First-principles data

Q: What does r2SCAN give for Ba<sub>10</sub>SrCa<sub>6</sub> (C2/m, monoclinic)?
A: The field gradient Vzz (Sr) is -3.05 ×10²¹ V/m², the field gradient's asymmetry (Sr) is 0.97, the quadrupole coupling size (Sr) is 22.5 MHz and the highest NQR line (Sr) is 3.44 MHz.

When LiC6 (P6/mmm) is measured, the quadrupole coupling is 0.046 MHz (for Li, for ⁷Li, by nuclear magnetic resonance, on lithium-intercalated highly oriented pyrolytic graphite).
Q: What does r2SCAN give for stage-1 LiC<sub>6</sub>?
A: The field gradient Vzz (Li) is 0.08 ×10²¹ V/m², the field gradient's asymmetry (Li) is 0.00, the quadrupole coupling size (Li) is 0.079 MHz, the highest NQR line (Li) is 0.039 MHz, the field gradient Vzz (C) is 0.91 ×10²¹ V/m² and the field gradient's asymmetry (C) is 0.06.

Task: estimate the r2SCAN+rVV10 result for NaAs<sub>4</sub>O<sub>6</sub>Br (Pnma, orthorhombic).
Answer: field gradient Vzz (Na) 0.135 ×10²¹ V/m², field gradient's asymmetry (Na) 0.12, quadrupole coupling size (Na) 0.340 MHz, highest NQR line (Na) 0.171 MHz, field gradient Vzz (Br) -4.88 ×10²¹ V/m² and field gradient's asymmetry (Br) 0.06

Task: estimate the r2SCAN result for Sc<sub>4</sub>RhAu<sub>2</sub>Zn (R-3m, rhombohedral).
Answer: field gradient Vzz (Rh) 1.55 ×10²¹ V/m², field gradient's asymmetry (Rh) 0.00, field gradient Vzz (Zn) -1.51 ×10²¹ V/m², field gradient's asymmetry (Zn) 0.00, quadrupole coupling size (Zn) 4.45 MHz and highest NQR line (Zn) 1.33 MHz